Computed values

Compound	Space group	System	Functional	Result	experiment
Ruddlesden-Popper Sr2ZrO4	I4/mmm	-4.5% biaxial strain in the (001) plane	r2SCAN	hole conductivity effective mass (directional harmonic mean) 1.421 m_e; total energy per atom referenced to zero strain 62.53 meV atom⁻¹; average of the two in-plane principal stresses (tension taken as positive) -15.63 GPa	-
fluorite-type nickel disilicide	-	-3% uniaxial strain along [110]	LDA	D(E) averaged from about 0.2 eV below to about 0.2 eV above EF 0.296 states/eV per atom; mean carrier speed at the Fermi energy 6.443 10⁵ m/s	-
rhombohedral O8P2SrV2	R-3, rhombohedral	-	PBE+U	mean atomic volume 12.2 Å^3/atom	-
Pt2AgZn	Pmmm	-1% biaxial strain in the (100) plane	r2SCAN	calculated E_gap 0.00 eV	-
HgInGaS4	Aem2	-	PBE0@PBE	calculated direct band gap 2.522 eV	-
NaTaN2	R-3m	+4.5% biaxial strain in the (0001) plane, other dimensions held	PBEsol	frequency of the lowest Γ-point optical mode (negative values denote imaginary frequencies) -177.6 cm-1; relative permittivity εr (electronic contribution, averaged over directions) 9.293; n_avg (long-wavelength limit, mean over directions) 3.048	-
trigonal AlGa2NP2	P3m1, trigonal	-0.5% biaxial strain in the (11-20) plane	PBE+D3(BJ)	calculated E_gap 0.00 eV	-
cubic FeNi	Pm-3m, cubic	at 5 GPa	EAM (force field)	mean atomic volume 11.1 Å^3/atom	FeNi (P4/mmm) at ambient pressure: volume = 11.49 Å³/atom (diffraction)
tetragonal BaO9Sn3Sr2	P4/mmm, tetragonal	-3% biaxial strain in the (001) plane	PBEsol	hole conductivity effective mass (directional harmonic mean) 1.292 m_e; total energy per atom referenced to zero strain 29.29 meV atom⁻¹; average of the two in-plane principal stresses (tension taken as positive) -11.94 GPa	-
H2MnO2	-	sheet, +1% biaxial strain in its plane	PW91	ionization energy 2.17 eV	-
tetragonal palladium	I4/mmm, tetragonal	-	AM05	D(E) averaged from about 0.2 eV below to about 0.2 eV above EF 1.484 states/eV per atom; mean carrier speed at the Fermi energy 4.251 10⁵ m/s	-
monoclinic B4K2MnO9	C2, monoclinic	-	r2SCAN	maximum spin magnetic moment on a single atom 2.880 μB	-
Ge5C7	P3m1	at 4 GPa	rVV10	lattice parameter along the a axis 2.951 angstrom; c 18.33 angstrom; density 5.373 g/cm^3; average nearest-neighbor distance 1.814 angstrom; shortest Ge nearest-neighbour distance 1.901 angstrom; largest Ge–ligand distance in the first coordination shell 2.551 angstrom	-
monoclinic CdSe2Zn	Cm, monoclinic	-1.6% biaxial strain in the (001) plane	PBEsol	lattice parameter along the a axis 15.06 angstrom; unit-cell parameter b 4.062 angstrom; c 7.261 angstrom; density 5.615 g/cm^3; average nearest-neighbor distance 2.483 angstrom; shortest Se nearest-neighbour distance 2.430 angstrom	-
α-lead(II) oxide	-	-	rev-vdW-DF2	mean atomic volume 20.5 Å^3/atom	volume = 19.83 Å³/atom (295 K, diffraction)
rhombohedral CdS2Zn	R3m, rhombohedral	-1.6% uniaxial strain along [0001]	HSE06@PBE	calculated E_gap 2.37 eV	-